First-principles data

Formula  Symmetry  Method  Remark  Maximum zone-center phonon frequency (no LO-TO splitting) [cm-1]  expt.
CoN₂ (cobalt pernitride)  P3̄m1  vdW-DF-cx  without LO-TO splitting  547  -
Al4C2Sn  R3m  PET-MAD-S 1.6 (machine-learned potential)  without LO-TO splitting  816  -
2H-silicon  -  PET-OMAD-S (machine-learned potential)  without LO-TO splitting  500  highest zone-centre phonon = 516 cm⁻¹ (4-layer polytype, powder, Raman at room temperature)
AuCu₇O₄  P2/m  MACE-MPA-0+D3(BJ) (machine-learned potential)  without LO-TO splitting  626  -